Computed values

r2SCAN gives SrIn2O4 (space group Pnma) (-2% biaxial strain in the (010) plane) (remark: without LO-TO splitting) a highest phonon wavenumber at q = 0 (without LO–TO splitting) of 625 cm^-1. LDA predicts that Lu3CuO6 (space group P-1) has an electron band mass of 1.70 m_e. r2SCAN predicts that GeSi2 (space group P-3m1) (-1.5% biaxial strain in the (0001) plane) has an elastic strain energy of 6.756 meV atom⁻¹ and a direction-averaged in-plane stress σ_ip (positive for tension) of -3.451 GPa. optB86b-vdW predicts that Ti2InO (space group P63/mmc) has an electronic DOS in a window of about ±0.2 eV centered on the Fermi energy of 0.806 states/eV per atom. PBEsol gives ZnS (space group P6_3mc) (ε_biax = +1% in the (0001) plane) a calculated direct gap E_g,dir of 1.988 eV. When unstrained ZnS (cubic, F-43m) is measured, the band gap is 3.68 eV (298 K). r2SCAN predicts that MgTaNi2 (space group Fm-3m) (on the lattice of MgTaRu2) has a net magnetization of 0.00 Bohr magnetons per atom. PBEsol predicts that MgZn3O4 (space group P-4m2) (+3% biaxial strain in the (001) plane) has a volume of 11.9 Å^3/atom. r2SCAN gives ordered Ga0.75Al0.25P0.25As0.75 (space group R3m) (remark: without LO-TO splitting) a highest phonon wavenumber at q = 0 (without LO–TO splitting) of 384 cm^-1. BLYP gives Cd2CoSn (space group P63/mmc) (remark: doubtful: it includes the strain energy of another functional's geometry) an E_form of 0.26 eV per atom. SevenNet-l3i5 (machine-learned potential) gives MgAg5 (space group P-62m) a volume of 18.1 Å^3/atom. PET-OMAD-S+D3(BJ) (machine-learned potential) predicts that MgPbSSe (space group C2/m) has a B_0 of 64 GPa. r2SCAN predicts that Cs2AuI (space group Fm-3m) (remark: without LO-TO splitting) has a highest phonon wavenumber at q = 0 (without LO–TO splitting) of 68 cm^-1. HSE06 predicts that NbNi2Cu (space group P4/mmm) has an E_form of 0.11 eV per atom. optB86b-vdW predicts that ordered Nb0.75Ta0.25Mo (space group P4/mmm) has an electronic DOS in a window of about ±0.2 eV centered on the Fermi energy of 0.593 states/eV per atom. PBEsol gives NaOsO3 (space group R-3c) a highest spin magnetic moment among all atomic sites of 0.692 Bohr magnetons. When NaOsO3 (perovskite, Pnma) is measured, the ordered moment is 1 μB (for Os). LDA predicts that HfTiPtS6 (space group P3m1) has an E_form of -1.21 eV per atom.